Q: What does HSE06 give for AlCoRuHf [F-43m]?
A: The lowest ω_opt(Γ) (< 0 if imaginary) is 207.7 cm^-1.

Q: What does PET-MAD-S 1.6+D3(BJ) (machine-learned potential) give for LaBaO2Cl [P4mm]?
A: The lowest ω_opt(Γ) (< 0 if imaginary) is 105.4 cm^-1, the average lattice thermal conductivity at room temperature is 4.956 W/mK, the phonon thermal conductivity perpendicular to the c-axis at room temperature is 6.698 W/mK, the lattice thermal conductivity parallel to c (300 K) is 1.472 W/mK and the mean κ_lat of the monoisotopic crystal at room temperature is 4.983 W/mK.

Task: estimate the r2SCAN result for AlNi6Zr [P4/mmm] (biaxially strained by -1.5% in the (110) plane).
Answer: lowest ω_opt(Γ) (< 0 if imaginary) 143.2 cm^-1

Q: What does PET-OMat-S (machine-learned potential) give for In2AuPd [P-3m1]?
A: The lowest ω_opt(Γ) (< 0 if imaginary) is 77.68 cm^-1.

Task: estimate the PBEsol result for GaAgBa2 [R3m].
Answer: lowest ω_opt(Γ) (< 0 if imaginary) 57.43 cm^-1

Task: estimate the PBEsol result for HfNbSi2C4 [P3m1].
Answer: lowest ω_opt(Γ) (< 0 if imaginary) 49.61 cm^-1

Q: What does LDA give for ordered In0.5Al0.5P [I-42d] (biaxially strained by -1.5% in the (001) plane)?
A: The lowest ω_opt(Γ) (< 0 if imaginary) is 79.06 cm^-1.

Q: What does PBEsol give for CoB [Pnma] (+1.6% biaxial strain in the (001) plane)?
A: The lowest ω_opt(Γ) (< 0 if imaginary) is 190.4 cm^-1.

Task: estimate the r2SCAN result for Mg3Sn3S5Te [P3m1].
Answer: lowest ω_opt(Γ) (< 0 if imaginary) -25.56 cm^-1

Task: estimate the r2SCAN result for InScAl2Sb4 [I-4].
Answer: lowest ω_opt(Γ) (< 0 if imaginary) 51.01 cm^-1

Q: What does PBEsol give for SnLiBr3 [P2_1/m] (applied [100]–[010] shear of +3.38%)?
A: The lowest ω_opt(Γ) (< 0 if imaginary) is 24.15 cm^-1, the ε∞ (isotropic average) is 4.258 and the static refractive index n(0) averaged over directions is 2.063.

Q: What does PBEsol give for Zn6Se2Te3S [C2]?
A: The lowest ω_opt(Γ) (< 0 if imaginary) is -65.67 cm^-1.

Task: estimate the PBEsol result for HgCd2STe2 [Imm2].
Answer: lowest ω_opt(Γ) (< 0 if imaginary) 21.21 cm^-1, average lattice thermal conductivity at room temperature 1.200 W/mK and mean κ_lat of the monoisotopic crystal at room temperature 1.206 W/mK

Q: What does PBEsol give for Sc8S5O7 [C2]?
A: The lowest ω_opt(Γ) (< 0 if imaginary) is -30.72 cm^-1.

Q: What does HSE06 give for Zn2Au2Pd [R-3m] (at 4.5 GPa)?
A: The lowest ω_opt(Γ) (< 0 if imaginary) is 102.0 cm^-1.

Task: estimate the PET-OMat-S (machine-learned potential) result for SnCrO2 [P6_3/mmc] (biaxially strained by +1.5% in the (11-20) plane).
Answer: lowest ω_opt(Γ) (< 0 if imaginary) 39.63 cm^-1

Task: estimate the PBEsol result for YLaO4 [P1] (biaxially strained by +1.5% in the (010) plane).
Answer: lowest ω_opt(Γ) (< 0 if imaginary) 116.5 cm^-1, ε∞ (isotropic average) 4.342 and static refractive index n(0) averaged over directions 2.084

Q: What does MACE-MPA-0 (machine-learned potential) give for TaW4Mo [P-3m1]?
A: The lowest ω_opt(Γ) (< 0 if imaginary) is 147.0 cm^-1.

Q: What does r2SCAN give for Ca3Sr3GeO8 [C2/m] (biaxially strained by +3% in the (001) plane)?
A: The lowest ω_opt(Γ) (< 0 if imaginary) is 62.51 cm^-1, the ε∞ (isotropic average) is 3.405 and the static refractive index n(0) averaged over directions is 1.845.

Q: What does PET-MAD-S 1.6 (machine-learned potential) give for KNS3 [R3m]?
A: The lowest ω_opt(Γ) (< 0 if imaginary) is 31.39 cm^-1.

Q: What does r2SCAN give for Na2AsPS4 [P1] (-1% uniaxial strain along [001])?
A: The lowest ω_opt(Γ) (< 0 if imaginary) is 62.72 cm^-1, the ε∞ (isotropic average) is 4.883 and the static refractive index n(0) averaged over directions is 2.210.

Q: What does PET-OMAD-S (machine-learned potential) give for Ag3CdPt6 [Pm] (biaxially strained by +0.75% in the (010) plane)?
A: The lowest ω_opt(Γ) (< 0 if imaginary) is 32.63 cm^-1.

Q: What does vdW-DF-cx give for alpha-GeSe?
A: The lowest ω_opt(Γ) (< 0 if imaginary) is 44.33 cm^-1.

Q: What does HSE06 give for ordered Ga0.8Al0.2 [C2/m]?
A: The lowest ω_opt(Γ) (< 0 if imaginary) is 75.68 cm^-1.

Task: estimate the PBEsol result for Al2In6Sb5As3 [Cm].
Answer: lowest ω_opt(Γ) (< 0 if imaginary) 30.79 cm^-1

Experimentally, SnS2 (P-3m1) has a thermal conductivity of 3.45 W/(m K) (nanostructure, 16 nm, in the basal plane, 295 K, microfabricated thermoelectric measurement platform).
Task: estimate the PET-MAD-S 1.6+D3(BJ) (machine-learned potential) result for 2H-SnS2 [P-3m1] (applied [1-100]–[0001] shear of +2.25%).
Answer: lowest ω_opt(Γ) (< 0 if imaginary) 201.4 cm^-1, average lattice thermal conductivity at room temperature 10.31 W/mK, phonon thermal conductivity perpendicular to the c-axis at room temperature 14.59 W/mK, lattice thermal conductivity parallel to c (300 K) 1.752 W/mK and mean κ_lat of the monoisotopic crystal at room temperature 10.54 W/mK

Q: What does r2SCAN+rVV10 give for GaGeTe [C2/m] (+2.25% uniaxial strain along [100], other dimensions held)?
A: The lowest ω_opt(Γ) (< 0 if imaginary) is 40.60 cm^-1.

Q: What does LDA give for OI2 [I4_1/amd] (remark: doubtful)?
A: The lowest ω_opt(Γ) (< 0 if imaginary) is 39.29 cm^-1.

Task: estimate the HISS result for In3Pd2 [P-3m1] (-1% [11-20] uniaxial strain).
Answer: lowest ω_opt(Γ) (< 0 if imaginary) 90.29 cm^-1

Task: estimate the PBEsol result for IrNbMoTi [F-43m].
Answer: lowest ω_opt(Γ) (< 0 if imaginary) 157.6 cm^-1, λe-ph 0.672 and electron MFP at room temperature 7.313 nm

Task: estimate the PBEsol result for CaNa2GeCl6 [R3].
Answer: lowest ω_opt(Γ) (< 0 if imaginary) 76.99 cm^-1, ε∞ (isotropic average) 3.324, static refractive index n(0) averaged over directions 1.823 and Δn (ne − no) 0.007

Task: estimate the LDA result for SiCl3 [R-3] (at 8 GPa).
Answer: lowest ω_opt(Γ) (< 0 if imaginary) 72.53 cm^-1